Computed values

Task: estimate the SevenNet-l3i5 (machine-learned potential) result for Al3NPAs (No. 156) (remark: without LO-TO splitting).
Answer: highest-frequency Γ mode without LO–TO splitting 723 cm⁻¹

Q: What does rev-vdW-DF2 give for ZrV4C3 (P63/mmc) (at 5 GPa)?
A: The density of states within about 0.4 eV of the Fermi energy is 0.698 states/eV per atom.

Q: What does PBE give for Mn5Pd15B (P4mm)?
A: The total magnetic moment per atom is 0.24 Bohr magnetons per atom.

Q: What does PBEsol give for monoclinic WP2 (uniaxial strain ε = +2% along [001])?
A: The maximum first-shell P–neighbour separation r_max is 2.799 Å and the average lateral strain is -0.576 %.

Q: What does r2SCAN give for Zn3HgSe2Te2 (No. 25) (+1% isotropic strain within the (001) plane)?
A: The maximum first-shell Hg–neighbour separation r_max is 2.800 Å and the lattice strain Δd/d0 of the (001) planes is -1.215 %.

Task: estimate the GFN1-xTB (tight binding) result for B5P2As2Sb (No. 119).
Answer: lowest zone-centre optic mode frequency (negative when imaginary) 97.23 cm⁻¹

Q: What does PBE give for NiIr2PtSi4 (No. 6)?
A: The ⟨dNN⟩ (Ir site, 10-fold coordination) is 2.625 Å.

Q: What does PBE give for HgPbS2 (No. 115)?
A: The lowest zone-centre optic mode frequency (negative when imaginary) is 23.57 cm⁻¹.

Q: What does r2SCAN give for ZnMg3Te4 (No. 215)?
A: The D_calc is 4.155 g/cc, the average nearest-neighbor distance ⟨dNN⟩ is 2.720 Å, the lattice parameter a is 6.377 Å and the ⟨dNN⟩ (Mg site, 4-fold coordination) is 2.790 Å.

Q: What does PET-OMat-S (machine-learned potential) give for MoTiGe (No. 189)?
A: The C44 is 73.79 GPa, the Hill-averaged Poisson ratio is 0.333, the polycrystalline P-wave velocity is 5.799 km s⁻¹, the polycrystalline transverse sound velocity is 2.900 km s⁻¹ and the elastic Debye temperature θD is 385.2 K.

As measured, unstrained InCuO2 (3-layer polytype, R-3m) has a highest zone-centre phonon of 678 cm⁻¹ (powder, Raman).
Task: estimate the r²SCAN+rVV10 result for 2H-InCuO2 (-3.6% isotropic strain within the (0001) plane) (remark: without LO-TO splitting).
Answer: highest-frequency Γ mode without LO–TO splitting 743 cm⁻¹

Q: What does AM05 give for Sc2O2Se (No. 139)?
A: The formation energy is -2.88 eV atom⁻¹.

Task: estimate the PBE+U result for Pt4Gd3Ge4 (No. 217).
Answer: V/N 21.1 Å³/atom

Q: What does PBE give for scheelite-type ZrGeO4?
A: The computed direct band gap is 3.906 eV.

Q: What does PBEsol give for PdCo3 (No. 12) (-0.75% isotropic strain within the (001) plane)?
A: The maximum first-shell Co–neighbour separation r_max is 2.674 Å.

Task: estimate the PBEsol result for TaPbSe2 (P-6m2) (at 2 GPa).
Answer: dilatation ΔV/V -2.708 %